Calculated properties

| formula | symmetry | case | method | calculated band gap [eV] | experiment |
|---|---|---|---|---|---|
| orthorhombic Ba2ZnS3 | Pnma | - | HSE06 | 2.9 | band gap 3.18 eV (powder, optical absorption spectrum) |
| W2RuCo5 | Amm2 | -3% uniaxial strain along [010] | PBEsol | 0.0 | - |
| cubic In7Te | Fm-3m | +0.75% uniaxial strain along [110] | LDA | 0.0 | - |
| monoclinic BaAs2Cl8 | C2/m | - | vdW-DF-cx | 2.6 | - |
| monoclinic Ti8MnWCo2 | C2/m | - | HISS+SOC | 0.0 | - |
| trigonal Cu3Ni2 | P-3m1 | - | HSE06 | 0.0 | - |
| monoclinic PdPtB | Cm | - | LDA | 0.0 | - |
| Y5ScSb6 | C2/m | - | vdW-DF | 0.0 | - |